C6H5N3OS in P21, monoclinic / r²SCAN+rVV10 / V/N: 10.0 Å³/atom; vs experiment: volume = 10.86 Å³/atom (diffraction)
BaSrCuGe3 in Fmmm / r2SCAN / V/N: 25.3 Å³/atom
lithium thulium indium chloride LiTmIn2Cl6 in P21/c, monoclinic / r²SCAN+rVV10 / V/N: 25.6 Å³/atom
cesium potassium neptunium oxide CsK2NpO4 in C2/m, monoclinic / r2SCAN / V/N: 20.1 Å³/atom
FrCuBr2 in P42/m / r²SCAN+rVV10 / V/N: 44.9 Å³/atom
RbBe4(BO3)3 in Pnma, orthorhombic / r2SCAN / V/N: 10.4 Å³/atom; vs experiment: volume = 10.44 Å³/atom (295 K, diffraction)
Sc6As2TeSe3 in C2/m / r2SCAN / V/N: 21.4 Å³/atom
C12H11BrN2O in P-1, triclinic / r²SCAN+rVV10 / V/N: 10.0 Å³/atom